Calculated properties

GGA-PBEsol predicts that an antimony-on-tin substitution in rock-salt SeSn (site fraction 1/16) has a unit cell dimension a of 5.942 Å, an average distance from the dopant site to its 6 nearest neighbors of 2.939 Å and a volume change per atom of -0.226 %. GGA-PBEsol predicts that a zirconium-on-hafnium substitution in rhombohedral CaHfAs2 (calcium hafnium arsenide) (R-3m, No. 166) (in-plane biaxial strain of -0.5%, (0001) orientation (pseudocubic {111}), 1-in-7 substitution) has a unit cell dimension a of 3.868 Å, a c lattice constant of 20.27 Å, an average distance from the dopant site to its 6 nearest neighbors of 2.722 Å and a volume change per atom of 0.108 %. GGA-PBE gives a tellurium-on-antimony substitution in rhombohedral Y2Pt2BiSb (yttrium platinum bismuth antimonide) (R3m, No. 160) (site fraction 1/4) a unit cell dimension a of 4.741 Å, a c lattice constant of 23.16 Å, an average distance from the dopant site to its 4 nearest neighbors of 2.937 Å and a volume change per atom of 0.808 %. Experiment gives LiPZn (F-43m) a = 5.779 Å (experimental value quoted from Pearson's Handbook). GGA-PBEsol predicts that half-Heusler LiPZn has a unit cell dimension a of 5.686 Å. GGA-PBE gives an iron-on-cobalt substitution in orthorhombic CoNi3O4 (cobalt nickel oxide) (Cmmm, No. 65) (site fraction 1/4) a unit cell dimension a of 6.015 Å, a b lattice parameter of 8.499 Å, a c lattice constant of 2.980 Å, an average distance from the dopant site to its 6 nearest neighbors of 2.112 Å and a volume change per atom of 0.273 %. GGA-PBE predicts that a nitrogen-on-oxygen substitution (next to 2 Nb and 1 Ta) in orthorhombic TaNbO5 (tantalum niobium oxide) (Pmn21, No. 31) (site fraction 1/20) has a unit cell dimension a of 3.876 Å, a b lattice parameter of 3.938 Å, a c lattice constant of 13.10 Å, an average distance from the dopant site to its 3 nearest neighbors of 2.096 Å and a volume change per atom of 0.424 %. Experiment gives BaSi2 (P6/mmm) a = 4.39, c = 4.83 Å (diffraction). Experiment gives BaSi2 (orthorhombic BaSi2 type, Pnma) a density of 3.54 g/cm³. GGA-PBEsol predicts that hexagonal BaSi2 (barium silicide) (P6/mmm, No. 191) has a unit cell dimension a of 4.092 Å, a c lattice constant of 5.013 Å, a crystal density of 4.420 g cm⁻³, an average nearest-neighbor distance ⟨dNN⟩ of 2.723 Å and a smallest interatomic separation of 2.363 Å. GGA-PBEsol predicts that a tin-on-aluminum substitution in wurtzite AlAs (site fraction 1/24) has a unit cell dimension a of 4.020 Å, a c lattice constant of 6.603 Å, an average distance from the dopant site to its 4 nearest neighbors of 2.669 Å and a volume change per atom of 1.194 %. GGA-PBEsol predicts that monoclinic Ca2AuN (calcium gold nitride) (P21/m, No. 11) has a unit cell dimension a of 3.500 Å, a b lattice parameter of 4.870 Å and a c lattice constant of 9.142 Å. DFT-LDA gives Sn substituting for Al (site 5 of 5) in GaAl5N6 (Cm) (10% Sn) a unit cell dimension a of 11.52 Å, a b lattice parameter of 3.133 Å, a c lattice constant of 7.478 Å, an average distance from the dopant site to its 4 nearest neighbors of 2.124 Å and a volume change per atom of 4.335 %. GGA-PBEsol predicts that rhombohedral ordered Ge0.4Si0.6C (R3m, No. 160) has a unit cell dimension a of 3.145 Å and a c lattice constant of 40.05 Å. GGA-PBEsol gives an aluminum-on-silicon substitution in monoclinic S2Se2SiSn (C2, No. 5) (in-plane biaxial strain of +3%, (001)-oriented ({110} in the tetragonal setting), 1 of 5 sites doped) a unit cell dimension a of 8.011 Å, a b lattice parameter of 9.732 Å, a c lattice constant of 5.689 Å, an average distance from the dopant site to its 4 nearest neighbors of 2.325 Å and a volume change per atom of -0.301 %. DFT-LDA predicts that Ga5N2P2As (R3m) has a unit cell dimension a of 3.576 Å, a c lattice constant of 44.54 Å, a crystal density of 5.186 g cm⁻³, an average nearest-neighbor distance ⟨dNN⟩ of 2.113 Å and a smallest interatomic separation of 1.927 Å. GGA-PBEsol predicts that SnSi4Ge5 (Cm) has a unit cell dimension a of 6.930 Å, a b lattice parameter of 4.001 Å and a c lattice constant of 16.56 Å. GGA-PBE predicts that a zinc-on-indium substitution in a sheet of ordered In0.5Ga0.5Se (site fraction 1/9) has a unit cell dimension a of 3.952 Å, a z_max − z_min of the atomic positions of 5.165 Å, an average distance from the dopant site to its 4 nearest neighbors of 2.481 Å and a ΔA_atom/A_atom of 0.373 %. GGA-PBEsol gives orthorhombic O2Si (Ima2, No. 46) a unit cell dimension a of 9.821 Å, a b lattice parameter of 8.645 Å and a c lattice constant of 5.148 Å. In experiments on Ga2O3 (alpha, R-3c), the density is 6.44 g/cm³. GGA-PBEsol gives rhombohedral Ga2O3 (gallium oxide) (R-3, No. 148) a unit cell dimension a of 5.035 Å, a c lattice constant of 13.90 Å, a crystal density of 6.118 g cm⁻³, an average nearest-neighbor distance ⟨dNN⟩ of 1.919 Å and an average distance from Ga to its 3 nearest neighbors of 1.948 Å. GGA-PBEsol predicts that a carbon-on-nitrogen substitution in trigonal Al2NP (P3m1, No. 156) (site fraction 1/9) has a unit cell dimension a of 3.430 Å, a c lattice constant of 5.856 Å, an average distance from the dopant site to its 4 nearest neighbors of 2.002 Å and a volume change per atom of -0.154 %. GGA-PBEsol predicts that a gallium-on-zinc substitution (site 5 of 6) in trigonal ordered Mg0.25Zn0.75O (P3m1, No. 156) (site fraction 1/18) has a unit cell dimension a of 3.254 Å, a c lattice constant of 20.79 Å, an average distance from the dopant site to its 4 nearest neighbors of 1.890 Å and a volume change per atom of 0.470 %. r2SCAN+D3(BJ) predicts that a cadmium-on-indium substitution (next to 1 In and 3 Te) in trigonal GaIn3Se2Te2 (P3m1, No. 156) (site fraction 1/12) has a unit cell dimension a of 4.103 Å, a c lattice constant of 17.01 Å, an average distance from the dopant site to its 4 nearest neighbors of 2.786 Å and a volume change per atom of -1.100 %. GGA-PBE gives a chlorine-on-carbon substitution (next to 1 Nb and 5 Ta) in orthorhombic ordered Ta0.75Nb0.25C (Cmmm, No. 65) (site fraction 1/16) a unit cell dimension a of 6.413 Å, a b lattice parameter of 9.051 Å, a c lattice constant of 3.201 Å, an average distance from the dopant site to its 6 nearest neighbors of 2.525 Å and a volume change per atom of 3.323 %. PBE+D3(BJ) gives As substituting for Te (3-fold site) in Sb2STe2 (R3m) (7.14% As) a unit cell dimension a of 4.111 Å, a c lattice constant of 28.79 Å, an average distance from the dopant site to its 3 nearest neighbors of 2.743 Å and a volume change per atom of -1.247 %. Experiment gives Cu2SO4 (Fddd) a = 4.748 Å (diffraction, on the paper's own axes). r2SCAN+D3(BJ) predicts that Cu2SO4 (Fddd) has a unit cell dimension a of 4.318 Å, a b lattice parameter of 10.90 Å and a c lattice constant of 14.50 Å. r²SCAN gives an oxygen-on-nitrogen substitution (next to 3 Al and 1 In) in orthorhombic ordered In0.5Al0.5N (Pmn21, No. 31) (with 25% oxygen) a unit cell dimension a of 3.244 Å, a b lattice parameter of 6.131 Å, a c lattice constant of 5.239 Å, an average distance from the dopant site to its 4 nearest neighbors of 2.084 Å and a volume change per atom of 2.034 %. GGA-PBEsol gives an aluminum-on-nickel substitution in hexagonal NiSe (site fraction 1/16) a unit cell dimension a of 3.679 Å, a c lattice constant of 5.109 Å, an average distance from the dopant site to its 8 nearest neighbors of 2.553 Å and a volume change per atom of 1.612 %. Measurements on Hf3N4 (I-43d) find a = 6.701 Å (diffraction). r²SCAN predicts that cubic Hf3N4 (I-43d) has a unit cell dimension a of 6.685 Å. GGA-PBEsol gives trigonal S4SeTeZn6 (P3m1, No. 156) a unit cell dimension a of 3.901 Å and a c lattice constant of 19.23 Å. GGA-PBE predicts that orthorhombic Al3As2Ga3P4 (Pmm2, No. 25) has a unit cell dimension a of 3.952 Å, a b lattice parameter of 3.952 Å and a c lattice constant of 16.72 Å. GGA-PBE gives tetragonal CeAgCuGe2 (cerium silver copper germanide) (I-4m2, No. 119) a unit cell dimension a of 4.235 Å, a c lattice constant of 10.76 Å, a crystal density of 7.864 g cm⁻³, an average nearest-neighbor distance ⟨dNN⟩ of 2.665 Å and a smallest interatomic separation of 2.476 Å. GGA-PBEsol predicts that tetragonal Ga2S2Te (I41md, No. 109) has a unit cell dimension a of 7.084 Å and a c lattice constant of 10.16 Å. GGA-PBE predicts that an aluminum-on-silicon substitution (site 1 of 2) in tetragonal O8ScSi2Ta (I-4m2, No. 119) (with 16.7% aluminum) has a unit cell dimension a of 6.559 Å, a c lattice constant of 6.014 Å, an average distance from the dopant site to its 4 nearest neighbors of 1.740 Å and a volume change per atom of 1.239 %. r²SCAN gives a tungsten-on-niobium substitution in rhombohedral CHfNNb (R3m, No. 160) (site fraction 1/7) a unit cell dimension a of 3.181 Å, a c lattice constant of 15.68 Å, an average distance from the dopant site to its 6 nearest neighbors of 2.231 Å and a volume change per atom of -0.566 %.